When the (001) facet of perovskite YRuO3 (film 5.1 angstroms in thickness) is calculated with DFT-r2SCAN, the magnetic moment per atom is 0.6 Bohr magnetons per atom.
We ran HSEsol on the (110) surface of WFe2Al [P4/mmm] (4.0 Å film) (remark: doubtful) and found that its E_vac − E_F is 4.6 eV.
Experiment gives Sr2ZnTeO6 (C2/m) a band gap of 4.14 eV (powder, 298 K, diffuse reflectance). When Sr2ZnTeO6 [C2/m] is calculated with HISS, the theoretical maximum gap around the Fermi energy is 4.847 eV and the theoretical gap between the highest occupied and lowest unoccupied levels is 4.847 eV.
When Cu_Zn in Mn-Zn-Ga compound MnZnGa2 [P4/mmm] (1 of 8 replaced) is calculated with r2SCAN+rVV10, the D(E) averaged from about 0.4 eV below to about 0.4 eV above E_F is 0.249 states/eV per atom, the net μ_spin per cell is 0.000 Bohr magnetons and the maximum local spin moment is 3.620 Bohr magnetons.
We ran BLYP on the Ru-Pb compound RuPb2 [I4/mcm] and found that its average volume per atom is 25 Å³/atom.
As measured, undoped MgCu2SiS4 (Pmn21) has an optical gap of 3.2 eV (at an unstated temperature, by diffuse reflectance). When Ti_Cu in MgCu2SiS4 [Pmn21] (1 of 8 replaced) is calculated with DFT-PBEsol, the theoretical maximum gap around the Fermi energy is 1.056 eV and the theoretical gap between the highest occupied and lowest unoccupied levels is 0.000 eV.
In experiments on UO2Br (Cmcm), the volume is 20.63 Å³/atom (diffraction). We ran MACE-MPA-0+D3(BJ) (machine-learned potential) on UO2Br [Cmcm] and found that its average volume per atom is 21 Å³/atom.
When P_S in cesium lithium iron sulfide CsLiFeS2 [Cmme] (1 of 12 replaced) is calculated with PET-OMat-S+D3(BJ) (machine-learned potential), the substitution energy is 1.6 eV.